Calculations on MoFeAl6 (C2/m) with DFT-PBEsol yield a density of states within about 0.2 eV of the Fermi level of 0.540 states/eV per atom.

Calculations on Al₂AsSb (R3m) with DFT (LDA) (remark: without LO-TO splitting) yield a top optical phonon of 361 cm-1.

With DFT-PBEsol, we obtain for Sr₂HfTiO₆ (Pmm2) (+2% axial strain in the [010] direction) (remark: doubtful) a hole mass (harmonic mean over directions) of 1.458 m_e.

Calculations on alpha-cristobalite silica (+1.2% (001) biaxial strain) with non-SCC DFTB (tight binding) yield a volume of 13.9 Å³/atom. As measured, unstrained SiO2 (P41212) has a volume of 14.36 Å³/atom (301 K, diffraction).